Simulation summary

| formula | symmetry | system | functional | result | measured |
|---|---|---|---|---|---|
| elemental silver | - | - | RPBE | lattice constant a 4.211 Å | a = 4.09 Å (fcc, in calcined multiphase oxide composite powder, XRD Rietveld refinement) |
| B20 CoSi | P213 | - | r2SCAN+D3 | lattice constant a 4.361 Å | a = 4.447 Å (FeSi type (B20), X-ray diffraction) |
| catangasite | P321, no. 150 | - | LAK | isotropic shear modulus 35.9 GPa; isotropic Young's modulus 97.2 GPa; isotropic Poisson's ratio 0.355; elastic constant C11 157 GPa; elastic constant C12 78.0 GPa; elastic constant C13 80.3 GPa | C11 156.3 GPa (impedance and pulse-echo), C12 83.15 GPa (4.2 K, ultrasonic pulse-echo), C13 77.6 GPa (296 K, at constant electric field) |
| fluorite CdF2 | Fm-3m | - | HSE06+D3 | Debye temperature 326 K | Debye temperature 317 K (CaF2 type, 298 K, diffraction, X-ray Debye-Waller factors) |
| marcasite iron ditelluride | - | - | OFR2 | magnetic moment 0.00 μB/atom | - |
| Cr3Si-type trimolybdenum silicide | - | - | GGA-PBEsol | lattice constant a 4.861 Å | a = 4.89 Å (cubic) |
| pyrite FeS2 | Pa-3 | - | OFR2 | formation energy -0.62 eV/atom | formation enthalpy -171.5 kJ/mol (298 K) |
| spinel cadmium indium sulfide | - | - | r²SCAN | cohesive energy 3.33 eV per atom | - |
| potassium triniobate | Cmcm, no. 63 | - | BLYP | formation energy -2.81 eV/atom | - |
| cubic perovskite lithium barium fluoride | - | at the r²SCAN equilibrium geometry | r2SCAN with independent particles and G0W0's gap, at long wavelengths | refractive index 1.51; birefringence 0.000 | refractive index 1.64 (at 193 nm) |
| cubic cesium lead trichloride | - | - | optB88-vdW | volume 36.3 Å³/atom | volume 35.22 Å³/atom (diffraction) |
| AlB2-type erbium disilicide | - | - | revPBE | formation energy -0.46 eV/atom | - |